Calculated properties

We ran DFT (r2SCAN) on HgAu2O4 in I4_1/a, no. 88 and found that its E_form is -0.29 eV/atom.

We ran r²SCAN+rVV10 on 3R-zirconium dichloride and found that its D_calc is 4.19 g cm⁻³, its energy relative to competing phases is -108 meV/atom and its atomisation energy per atom is 4.91 eV/atom.

When Ag3SO4 in Fm-3m, no. 225 is calculated with r²SCAN+D4, the total magnetic moment per atom is 0.00 μB/atom.

We ran HSE06+D3 on CdI2 (cadmium iodide) in R-3m, no. 166 and found that its average volume per atom is 34.3 A^3/atom. Measurements on it find a volume of 35.47 Å³/atom (diffraction).

When SmCd4In in F-43m, no. 216 is calculated with DFT (r2SCAN), the D_calc is 8.18 g cm⁻³, the energy relative to competing phases is 190 meV/atom and the D(E_F) is 0.54 per eV per atom.

We ran DFT (r2SCAN) on Li7Rh6IrB4 in Cmmm, no. 65 and found that its total magnetic moment per atom is 0.00 μB/atom.

We ran r²SCAN+D3 on YSF (yttrium fluorosulfide) in P6_3/mmc, no. 194 and found that its E_form is -3.33 eV/atom.

We ran DFT (PBEsol) on CaPbLu2O5 in Cmcm and found that its average volume per atom is 14.2 A^3/atom.